Q: What does r²SCAN+rVV10 give for S₆Ta₂V (space group C2/m, monoclinic)?
A: The K/G is 1.54, the longitudinal sound velocity is 3.50 km s⁻¹, the transverse sound velocity is 2.07 km s⁻¹, the average elastic wave velocity vm is 2.29 km s⁻¹, the Debye temperature (ΘD) is 251 K and the theoretical minimum κL is 0.58 W/(m K).

Task: estimate the r2SCAN meta-GGA result for MoNi₁₂Sn₃ (space group P4/mmm, tetragonal) (remark: metallic, and in good metals electrons carry most of the heat).
Answer: K/G 2.27, longitudinal sound velocity 5.69 km s⁻¹, transverse sound velocity 3.00 km s⁻¹, average elastic wave velocity vm 3.35 km s⁻¹, Debye temperature (ΘD) 432 K and theoretical minimum κL 1.2 W/(m K)

Q: What does r²SCAN+U give for Cr₂GeO₆Zn (space group R3, rhombohedral)?
A: The K/G is 2.12, the longitudinal sound velocity is 7.88 km s⁻¹, the transverse sound velocity is 4.24 km s⁻¹, the average elastic wave velocity vm is 4.73 km s⁻¹, the Debye temperature (ΘD) is 659 K and the theoretical minimum κL is 2.0 W/(m K).

Task: estimate the r2SCAN meta-GGA result for Ca₂MoN₃ (space group P1̄, triclinic).
Answer: K/G 2.32, longitudinal sound velocity 6.21 km s⁻¹, transverse sound velocity 3.25 km s⁻¹, average elastic wave velocity vm 3.64 km s⁻¹, Debye temperature (ΘD) 438 K and theoretical minimum κL 1.2 W/(m K)

Task: estimate the r²SCAN+rVV10 result for Ba₃P₄ (space group Fdd2, orthorhombic).
Answer: K/G 1.86, longitudinal sound velocity 4.00 km s⁻¹, transverse sound velocity 2.24 km s⁻¹, average elastic wave velocity vm 2.49 km s⁻¹, Debye temperature (ΘD) 240 K and theoretical minimum κL 0.49 W/(m K)

Q: What does r²SCAN+U give for Cr₂O₆Pd (space group Pnnm, orthorhombic)?
A: The K/G is 1.94, the longitudinal sound velocity is 7.21 km s⁻¹, the transverse sound velocity is 3.99 km s⁻¹, the average elastic wave velocity vm is 4.44 km s⁻¹, the Debye temperature (ΘD) is 608 K and the theoretical minimum κL is 1.8 W/(m K).

Q: What does r2SCAN meta-GGA give for RhSc₃Si₃ (space group Pnma, orthorhombic) (remark: metallic, and in good metals electrons carry most of the heat)?
A: The K/G is 1.55, the longitudinal sound velocity is 7.26 km s⁻¹, the transverse sound velocity is 4.27 km s⁻¹, the average elastic wave velocity vm is 4.73 km s⁻¹, the Debye temperature (ΘD) is 547 K and the theoretical minimum κL is 1.3 W/(m K).

Q: What does r2SCAN meta-GGA give for magnesium orthosilicate (Mg₂SiO₄) (space group Fddd, orthorhombic)?
A: The K/G is 1.86, the longitudinal sound velocity is 8.44 km s⁻¹, the transverse sound velocity is 4.72 km s⁻¹, the average elastic wave velocity vm is 5.25 km s⁻¹, the Debye temperature (ΘD) is 716 K and the theoretical minimum κL is 2.1 W/(m K).
As measured, Mg2SiO4 (Pnma) has a mean speed of sound of 5.553 km/s (measured elastic constants) and a Debye temperature of 763 K (300 K, from elastic constants). As measured, Mg2SiO4 (forsterite (olivine), Pnma) has a transverse speed of sound of 5.02 km/s. As measured, Mg2SiO4 (olivine, Pnma) has a longitudinal speed of sound of 8.581 km/s (single crystal, 298 K, Hill average of single-crystal constants, resonance).

Q: What does r2SCAN meta-GGA give for CaNiSi (space group P21/c) (remark: metallic, and in good metals electrons carry most of the heat)?
A: The K/G is 1.79, the longitudinal sound velocity is 5.23 km s⁻¹, the transverse sound velocity is 2.96 km s⁻¹, the average elastic wave velocity vm is 3.29 km s⁻¹, the Debye temperature (ΘD) is 370 K and the theoretical minimum κL is 0.89 W/(m K).

Q: What does r2SCAN meta-GGA give for SrNb(BO3)2 (space group P-1)?
A: The K/G is 2.76, the longitudinal sound velocity is 6.31 km s⁻¹, the transverse sound velocity is 3.12 km s⁻¹, the average elastic wave velocity vm is 3.50 km s⁻¹, the Debye temperature (ΘD) is 455 K and the theoretical minimum κL is 1.3 W/(m K).

Q: What does r2SCAN meta-GGA give for Zr3C2 (space group Fddd) (remark: metallic, and in good metals electrons carry most of the heat)?
A: The K/G is 1.45, the longitudinal sound velocity is 7.04 km s⁻¹, the transverse sound velocity is 4.22 km s⁻¹, the average elastic wave velocity vm is 4.67 km s⁻¹, the Debye temperature (ΘD) is 554 K and the theoretical minimum κL is 1.4 W/(m K).

Q: What does r2SCAN meta-GGA give for Ba2BiO4 (space group I4/mmm) (remark: metallic, and in good metals electrons carry most of the heat)?
A: The K/G is 2.06, the longitudinal sound velocity is 4.78 km s⁻¹, the transverse sound velocity is 2.60 km s⁻¹, the average elastic wave velocity vm is 2.90 km s⁻¹, the Debye temperature (ΘD) is 327 K and the theoretical minimum κL is 0.80 W/(m K).